{"compound": "CoPdSbAs", "space_group": "Pmm2", "method": "PET-OMAD-S (machine-learned potential)", "volume per atom [Å3/atom]": 16.7}
{"compound": "Cr2O3", "space_group": "R-3c", "system": "-3% biaxial strain in the (0001) plane", "method": "r2SCAN meta-GGA", "net magnetic moment μ [Bohr magnetons per atom]": 0.00}
{"compound": "SiGe", "space_group": "I4̄m2", "method": "LDA (VWN)", "DOS near EF (about ±0.2 eV) [states/eV per atom]": 0.381, "average vF [10⁵ m/s]": 13.16}
{"compound": "Fe₅Co₂", "space_group": "Fmmm", "system": "(001) in-plane biaxial strain of +0.8%", "method": "DFT (PBEsol)", "DOS spin polarization near EF [%]": -17.10, "maximum local spin moment [Bohr magnetons]": 2.449, "strain energy per atom [meV per atom]": 1.437, "average in-plane normal stress (+ tensile, − compressive) [GPa]": 2.798}
{"compound": "MgZr2O5", "space_group": "Cmcm", "method": "DFT (PBEsol)", "ΔEf [eV/atom]": -3.33}
{"compound": "Pb₃HfZr₂Se₉", "space_group": "P3m1", "method": "r2SCAN meta-GGA", "mh* (harmonic average over directions) [m₀]": 0.649}
{"compound": "B2 ZrPt", "method": "DFT (PBEsol)", "DOS near EF (about ±0.2 eV) [states/eV per atom]": 0.984, "average vF [10⁵ m/s]": 5.715}
{"compound": "VMoI₆", "space_group": "P3̄1m", "method": "vdW-DF-cx", "ΔEf [eV/atom]": -0.74}
{"compound": "Fe2PtNi", "space_group": "P2/m", "system": "+1.5% biaxial strain in the (001) plane", "method": "PET-OMat-S (machine-learned potential)", "volume per atom [Å3/atom]": 13.0}
{"compound": "Ti₂IrCu", "space_group": "P2₁/m", "method": "r2SCAN meta-GGA", "DOS near EF (about ±0.2 eV) [states/eV per atom]": 0.884}
{"compound": "HfZrTi₂N₄", "space_group": "Cm", "system": "+3% strain along [010], no Poisson relaxation", "method": "PET-MAD-S 1.6 (machine-learned potential)", "strain energy per atom [meV per atom]": 11.50, "uniaxial stress (tension positive) [GPa]": 11.13}
{"compound": "Mn₃CoSi₄", "space_group": "R3", "system": "-3% strain along [0001], no Poisson relaxation", "method": "DFT (PBE)", "net magnetic moment μ [Bohr magnetons per atom]": 0.21}
{"compound": "HfNiGe₂Si₂", "space_group": "C2", "method": "DFT (PBEsol)", "DOS near EF (about ±0.2 eV) [states/eV per atom]": 0.546}
{"compound": "LaYAl₂O₆", "space_group": "Imm2", "system": "-4.5% strain along [001], no Poisson relaxation", "method": "DFT (PBEsol)", "uniaxial stress (tension positive) [GPa]": -20.66}
{"compound": "LaIr₂Si₂", "space_group": "P4/nmm", "system": "+2% strain along [001], no Poisson relaxation", "method": "DFT (PBE)", "remark": "doubtful", "DOS near EF (about ±0.2 eV) [states/eV per atom]": 0.625}
{"compound": "cubic Si₃N₄", "system": "under 6 GPa", "method": "DFT (PBE)", "calculated band gap [eV]": 3.52, "observed": "Si3N4 (cubic spinel, Fd-3m) at ambient pressure: band gap = 4.8 eV (powder, soft X-ray absorption and emission spectroscopy)"}
{"compound": "CaSrNF", "space_group": "R3m", "system": "(0001) in-plane biaxial strain of +0.5%", "method": "DFT (PBEsol)", "volume per atom [Å3/atom]": 16.9}
{"compound": "tetragonal WO₃", "space_group": "P4/ncc", "system": "[110] axis strained uniaxially by +1.5%", "method": "CHGNet 0.3.0 (machine-learned potential)", "volume per atom [Å3/atom]": 14.6, "observed": "unstrained WO3 (P4/ncc): volume = 13.74 Å³/atom (diffraction)"}
{"compound": "NdNiGa", "space_group": "Pnma", "method": "DFT (PBE)", "volume per atom [Å3/atom]": 19.3}
{"compound": "cubic BaZrO₃", "method": "GW (G0W0 from PBE)", "calculated lowest direct bandgap [eV]": 4.847, "observed": "smallest direct gap = 4.89 eV (cubic perovskite, UV-visible transmittance)"}
{"compound": "Sr₂ZrPbO₆", "space_group": "Amm2", "method": "MACE-MPA-0 (machine-learned potential)", "volume per atom [Å3/atom]": 15.4}
{"compound": "CuSnO₂", "space_group": "P4mm", "method": "MS2", "remark": "doubtful", "DOS near EF (about ±0.2 eV) [states/eV per atom]": 0.336, "average vF [10⁵ m/s]": 4.002}
{"compound": "MoNbN₂", "space_group": "P6̄m2", "method": "DFT (PBE)", "remark": "doubtful: it includes the strain energy of another functional's geometry", "ΔEf [eV/atom]": -0.63}
{"compound": "spinel Y₂CdS₄", "system": "(001) in-plane biaxial strain of +1%, no out-of-plane cell relaxation", "method": "DFT-LDA", "calculated lowest direct bandgap [eV]": 0.792}
{"compound": "Y4Sc2InGaN8", "space_group": "Cm", "method": "r2SCAN meta-GGA", "calculated lowest direct bandgap [eV]": 1.318}
{"compound": "Hf₂ZrTiO₈", "space_group": "C222", "system": "(001) in-plane biaxial strain of +3.6%", "method": "DFT (PBEsol)", "volume per atom [Å3/atom]": 13.7}
{"compound": "trigonal Mg₃Sb₂", "method": "r2SCAN meta-GGA", "modulus of rigidity (Hill average) [GPa]": 19.14, "VRH-averaged elastic modulus E [GPa]": 50.43, "stiffness matrix element C11 [GPa]": 81.89, "stiffness matrix element C12 [GPa]": 39.91, "stiffness matrix element C13 [GPa]": 21.42, "observed": "shear modulus = 15.7 GPa (resonant ultrasound spectroscopy), Young's modulus = 41 GPa (approximate value)"}
{"compound": "TiCoIrAl", "space_group": "Pmmm", "system": "(010) in-plane biaxial strain of -1%", "method": "DFT (PBE)", "DOS near EF (about ±0.2 eV) [states/eV per atom]": 0.602, "average vF [10⁵ m/s]": 3.396, "average in-plane normal stress (+ tensile, − compressive) [GPa]": -3.523}
{"compound": "MgSO4", "space_group": "Cmcm", "system": "-0.75% uniaxial strain along [010]", "method": "PET-MAD-S 1.6 (machine-learned potential)", "strain energy per atom [meV per atom]": 0.231, "uniaxial stress (tension positive) [GPa]": -0.900}
{"compound": "Cs₄SnPb₃Br₁₂", "space_group": "Im3̄m", "method": "DFT (PBEsol)", "ΔEf [eV/atom]": -1.39}
{"compound": "VW₂MoSi₈", "space_group": "P2/m", "system": "(010) in-plane biaxial strain of +1%", "method": "PET-MAD-S 1.6 (machine-learned potential)", "strain energy per atom [meV per atom]": 3.945, "average in-plane normal stress (+ tensile, − compressive) [GPa]": 4.754}
{"compound": "LiFeAs", "space_group": "P4/nmm", "method": "DFT (PBEsol)", "ΔEf [eV/atom]": -0.48}